| formula | space group | system | theory | result | experimental value |
|---|---|---|---|---|---|
| AsRb | P212121 | - | HSE06 | formation energy -0.47 eV atom⁻¹ | - |
| BiMn2O6 | P-31m | - | r²SCAN+U | net spin moment 0.00 μ_B/atom | - |
| NTa2Zr | I4/mmm | spin-orbit: if heavy | the Boltzmann equation for a metal (on r²SCAN's electron-phonon coupling, with PBEsol's spin-orbit correction) | resistivity due to electron-phonon scattering at room temperature 23.93 micro-ohm cm; phonon-limited resistivity at room temperature along the most conductive direction (r2SCAN, with any spin-orbit correction) 21.06 micro-ohm cm; ratio of worst-direction to best-direction resistivity in r2SCAN, after any SOC correction 1.56; electronic mean free path ℓ at room temperature 6.8 nm; electron transport relaxation time τtr at room temperature (Drude model, r2SCAN, incl. any SOC correction) 12.0 fs; r2SCAN square-wire resistivity ρ (w = 8 nm, T = 300 K, any SOC correction included) 39.3 micro-ohm cm | - |
| Ba5I4Sb | I4/m | - | r2SCAN | majority-minus-minority spin polarisation of the current 0.00 %; smallest principal value of the plasma frequency tensor 3.26 eV; plasma frequency maximized over polarization directions 3.83 eV; resistivity–MFP product 26.0 10⁻¹⁶ Ω m²; ρ0λ along the optimal transport axis 21.5 10⁻¹⁶ Ω m²; highest ρλ among the transport axes 29.1 10⁻¹⁶ Ω m² | - |
| GeHfTe4 | Cmc21 | - | HSE06+D3 | volume 27.2 Å³/atom | volume 29.03 Å³/atom (290 K, diffraction) |
| C3O3Rb | C2/m | - | r²SCAN+rVV10 | density 3.02 g/cm3; E_compound − E_competing phases 263 meV/atom; cohesive energy 5.68 eV atom⁻¹ | - |
| Be2Se3Zn | Cc | - | ensemble Monte Carlo (on r²SCAN's valleys corrected by HSE06) | percentage fall in electron velocity from its maximum on doubling the field 11 %; electron vd,max 1.38 10⁷ cm/s; field strength at which the electron drift velocity rises to 90% of its maximum 80 kV/cm; longitudinal electron mobility (∥ E, Monte Carlo) 340 cm²/(V s); electron ⟨E⟩ at 100 kV/cm 0.125 eV; average electron transit velocity for the first 50 nm traveled in a 100 kV/cm field 1.34 10⁷ cm/s | - |
| O2TeY2 | I4/mmm | - | r2SCAN | incompressibility 86 GPa | - |
| CuNbSi (112) | P4/nmm | - | r2SCAN | γ_surf 2.26 J m⁻² | - |
| La5S7 | C2/m | - | r2SCAN | energy width ΔE of the transparent range above the lowest plasmon resonance 1.05 eV; hyperbolic window width ΔE 0.31 eV; C* 4; lightness L* 50; a* value -1; b* color value (+ yellow, − blue) -4 | - |
| Pd4Cu5Sb | P-1 | - | r2SCAN | root-mean-square band velocity at EF 6.64 10⁵ m/s; plasma energy along the a direction 5.76 eV; plasma frequency along the b axis 4.35 eV; c-axis plasma energy ħω_p 4.37 eV | - |
| BaSn2Zn2 | P4/nmm | - | the Boltzmann equation for a metal (on r²SCAN's electron-phonon coupling, with PBEsol's spin-orbit correction) | electron λ_mfp (300 K, r2SCAN, any SOC correction applied) 10.1 nm; r2SCAN electron-phonon resistivity at room temperature, SOC-corrected where applicable 24.21 micro-ohm cm; r2SCAN square-wire resistivity ρ (w = 8 nm, T = 300 K, any SOC correction included) 40.6 micro-ohm cm; electron transport relaxation time τtr at room temperature (Drude model, r2SCAN, incl. any SOC correction) 10.1 fs; ρ_max/ρ_min over crystal directions 9.80; electrical resistivity due to phonon scattering at room temperature along the least resistive direction 16.96 micro-ohm cm | - |
| GaMn3V2 | P-3m1 | - | r2SCAN | formation energy -0.30 eV atom⁻¹ | - |
| B6Nb2Sc (11-21) | P6/mmm | - | r2SCAN | vacuum work function 4.34 eV | - |
| NiO6Si2Zn | C2/c | - | r²SCAN+U, with HSE06's ε∞ | max. Gamma-point phonon frequency (incl. LO/TO splitting) 1129 cm-1 | - |
| BaFe4GdO7 | P21 | - | r²SCAN+U | density 5.62 g/cm3; E_compound − E_competing phases 55 meV/atom | - |
| HgSnTe4Tl2 | I-42m | - | r²SCAN+rVV10 | theoretical energy band gap 0.22 eV | - |
| Tb6ScS8 | Fm-3m | - | r2SCAN | intrinsic resistivity at 300 K 29.5 micro-ohm cm | - |
| orthorhombic AsZn | - | - | r²SCAN+rVV10 | incompressibility 76 GPa | - |
| cubic SrZrO3 | Pm-3m | (110) surface | r2SCAN | γ_surf 1.17 J m⁻² | - |
| SSbSc2 | R-3m | - | Meep, on r²SCAN+rVV10 | WGP ER (λ = 248 nm) 31.1 dB; WGP transmission T (λ = 248 nm) 44 % | - |
| Ti3WN6 | Cmc21 | - | G0W0 with spin-orbit coupling | theoretical energy band gap 1.64 eV | - |
| Ga2Al2GeO8 | C2/m | - | r2SCAN | maximum directional lattice thermal conductivity at room temperature from the Boltzmann transport equation with r2SCAN 35.21 W m-1 K-1; κL(isotopically pure)/κL(natural) − 1 (r2SCAN, 300 K) 2.04 % | - |
| SnSe5 | C2/m | - | HSE06 | formation energy -0.04 eV atom⁻¹ | - |